[PBEsol] Mn2IrAl (F-43m), (110) surface, 8.3 Å film (remark: doubtful): average DOS within approximately ±0.2 eV of the Fermi level = 0.890 states/eV per atom, DOS spin polarization near EF = 22.71 %, maximum spin magnetic moment on a single atom = 3.394 μB
[LAK] Cd2HgS3 (P3m1), neutral Cd vacancy (site 2 of 2), 24-atom cell, from the pure elements (remark: doubtful: it includes the strain energy of another functional's geometry): ΔEf = 4.48 eV
[HSE06] NaPoSe2(001) surface (I41/amd), 11.9 Å slab: theoretical E_gap = 0.00 eV
[r2SCAN] C15 ZrCo2 (Fd-3m), Hf substituting for Zr, 1 in 8: unit-cell edge length a = 6.835 Å, doped-site bond distance d_avg, averaged over the 16 nearest neighbours = 2.857 Å, ΔV_atom/V_atom = -0.228 %
[HSE06] AlGa2InP4(11-20) surface (P3m1), 9.8 Å slab: ⟨dNN⟩ = 2.362 Å, extent of the slab's atomic coordinates along the surface normal = 8.684 Å, minimum distance between any two atoms = 2.288 Å
[PET-MAD-S 1.6 (machine-learned potential)] IrLa2Pd (P21/m): lowest Γ-point phonon frequency excluding acoustic modes (imaginary reported as negative) = 43.37 1/cm
[OFR2] AsGa3In4P6 (Cm), neutral vacant indium site (Va_In) (site 2 of 4), simulation box of 42 atoms (remark: doubtful): total magnetic moment per cell = 0.948 μB
[r2SCAN] zinc blende gallium mononitride, chromium incorporated on the gallium sublattice (Cr_Ga), 12.5% Cr-doped: unit-cell edge length a = 4.507 Å, doped-site bond distance d_avg, averaged over the 4 nearest neighbours = 1.953 Å, ΔV_atom/V_atom = 0.600 %
[r2SCAN+D3(BJ)+SOC] Zr2Ir3PtSi4 (C222): average DOS within approximately ±0.4 eV of the Fermi level = 0.373 states/eV per atom
[HSE03] AlAuS2(010) surface (P2/c), 14.1 Å slab: ionisation energy = 5.76 eV
[r2SCAN] NbPd2Al3 (P4/mmm): atomic volume = 15.0 Å³ per atom
[PBEsol] NbRu5Ti4(110) surface (P4/mmm), 6.5 Å slab: work function φ = 4.63 eV
[HSE06] K2Te2Zn (C2/c): theoretical maximum gap around the Fermi energy = 2.915 eV, theoretical ε(lowest unoccupied) − ε(highest occupied) = 2.915 eV; vs measured: K2Te2Zn (Ibam): band gap 3.0 eV (powder, optical)
[r2SCAN] Sn2Si5C6Ge (R3m), B substituting for C (site 6 of 6), 16.7% B: average DOS within approximately ±0.4 eV of the Fermi level = 0.111 states/eV per atom
[PBEsol] Co7Mn (Fm-3m), neutral antisite cobalt on the manganese sublattice (Co_Mn), simulation box of 32 atoms: average DOS within approximately ±0.4 eV of the Fermi level = 1.373 states/eV per atom, DOS spin polarization near EF = -23.63 %, total magnetic moment per cell = 49.69 μB, maximum spin magnetic moment on a single atom = 2.013 μB
[HSE06] MoW2(001) surface (I4/mmm), 9.4 Å slab (remark: doubtful: it includes the strain energy of another functional's geometry): surface energy γ = 4.62 J m⁻²